Simulation summary

Ir$_2$PtAl$_3$ [P4/mmm, no. 123] by DFT (PBEsol) -> volume 14 Å³ per atom
m-gallium telluride by PBEsol+D3(BJ) -> volume 28 Å³ per atom [measured: volume 29.94 Å³/atom (diffraction)]
Sn4SiCGe4 [P1], -1% biaxial strain in the (001) plane by PET-OMAD-S (machine-learned potential) -> volume 23 Å³ per atom
Pt$_4$CuAl$_3$ [Pmmm, no. 47], at 1.5 GPa by SG4 -> volume 14 Å³ per atom
SnGe$_4$Si$_7$ [P3m1, no. 156], +3% equibiaxial strain in (0001) by PET-OMat-S (machine-learned potential) -> volume 24 Å³ per atom
NbW2Mo4 [C2/m], at 4 GPa by DFT (r2SCAN) -> volume 16 Å³ per atom
VMoS$_4$ [C2/m, no. 12] by r2SCAN+D3(BJ) -> volume 17 Å³ per atom
CB$_4$Cl$_6$O [R3m, no. 160], at 1 GPa by rVV10 -> volume 19 Å³ per atom [measured: CB4Cl6O (R3m) at ambient pressure: volume 22.69 Å³/atom (292 K, diffraction)]
Ba3Ge4 [Cmmm] by DFT (PBEsol) -> volume 30 Å³ per atom [measured: volume 31.12 Å³/atom (diffraction)]
Ti3Ni [Pm-3n] by DFT (PBEsol) -> volume 14 Å³ per atom
ordered Ga$_{0.6}$Al$_{0.4}$P$_{0.8}$As$_{0.2}$ [R3m, no. 160] by SevenNet-0 (machine-learned potential) -> volume 21 Å³ per atom
Hg$_3$SeTe$_2$ [I$\bar{4}$m2, no. 119], at 6 GPa by DFT (PBEsol) -> volume 30 Å³ per atom
Cs$_3$PSeS$_2$ [Cm, no. 8], Cm chemical order, 33% hetero-pairs by hybrid DFT (HSE06) -> volume 37 Å³ per atom
PF3 [Ama2] by HSE06+D3 -> volume 18 Å³ per atom
BaSCl [C2/m, no. 12] by SevenNet-l3i5 (machine-learned potential) (remark: doubtful: it relaxed to a cell whose proportions differ from the given one's by over 8%) -> volume 32 Å³ per atom
AlW$_8$ [I4/mmm, no. 139] by MACE-MPA-0 (machine-learned potential) -> volume 16 Å³ per atom
LiZrNiIn [F$\bar{4}$3m, no. 216] by DFT (r2SCAN) -> volume 16 Å³ per atom
potassium tetrachloroplumbate(II) [C2/m, no. 12], -1.6% equibiaxial strain in (001) by PET-OMAD-S (machine-learned potential) -> volume 30 Å³ per atom
MnPtS2 [R-3m] by DFT (PBEsol) -> volume 15 Å³ per atom
Li$_6$PO$_5$Br [F$\bar{4}$3m, no. 216], +1.5% equibiaxial strain in (001) by hybrid DFT (HSE06) -> volume 11 Å³ per atom
Ta$_4$Mo$_3$ [C2/m, no. 12] by SOGGA11 -> volume 17 Å³ per atom
molybdenum digermanide [P6$_2$22, no. 180] by LAK -> volume 15 Å³ per atom [measured: MoGe2 (Pnma): volume 15.65 Å³/atom (diffraction)]
WMo$_2$Se$_4$Te$_2$ [P3m1, no. 156] by rev-vdW-DF2 -> volume 23 Å³ per atom
SiCl4 [I-43m], at 1.5 GPa by rev-vdW-DF2 -> volume 28 Å³ per atom